First-principles data

Cu₂MgGeTe₄ (space group I-4); MACE-MPA-0+D3(BJ) (machine-learned potential) (remark: without LO-TO splitting); top zone-centre optical mode 250 cm-1
PbSnO₃ (space group Pnma), at 6 GPa; PET-OMAD-S (machine-learned potential); V/N 13.0 Å^3/atom [experimental value: PbSnO3 (Fd-3m) at ambient pressure: volume 15.39 Å³/atom (diffraction)]
BaPdF₅ (space group Immm); BEEF-vdW; density of states within about 0.2 eV of the Fermi energy 0.091 states/eV per atom
Cs₃MnO₄ (space group I-42m); PBEsol; V/N 23.2 Å^3/atom
In₆WO₁₂ (space group R-3), (10-10)-plane biaxial strain: +2.4%; r2SCAN; conduction-band effective mass 0.26 m₀
1T-PtSe₂ (space group P-3m1), [1-100]–[11-20] shear strain: +1.12%; r2SCAN-L; density of states within about 0.2 eV of the Fermi energy 0.165 states/eV per atom; Fermi-surface average of vF 3.265 10⁵ m/s
Ti4Mn3Pd (space group P4/mmm), +1.6% uniaxial strain along [110]; PBEsol; net spin moment 0.06 μB/atom
Al₄NBi₃ (space group Amm2), at 4 GPa; PET-OMat-S (machine-learned potential); V/N 21.3 Å^3/atom
YZrTaO6 (space group P-31c); SevenNet-l3i5 (machine-learned potential); ΔHf -3.23 eV/atom
ZrS (space group P6₃/mmc); PET-OMat-S (machine-learned potential); θD from elastic constants 538.1 K
CHF₃ (space group P6₃), at 3 GPa; HSE06+D3; conduction-band effective mass 3.65 m₀
GaIn₃AlN₅ (space group R3m), constrained to the ScIn₃AlN₅ lattice; HSE06; computed band-gap energy 1.03 eV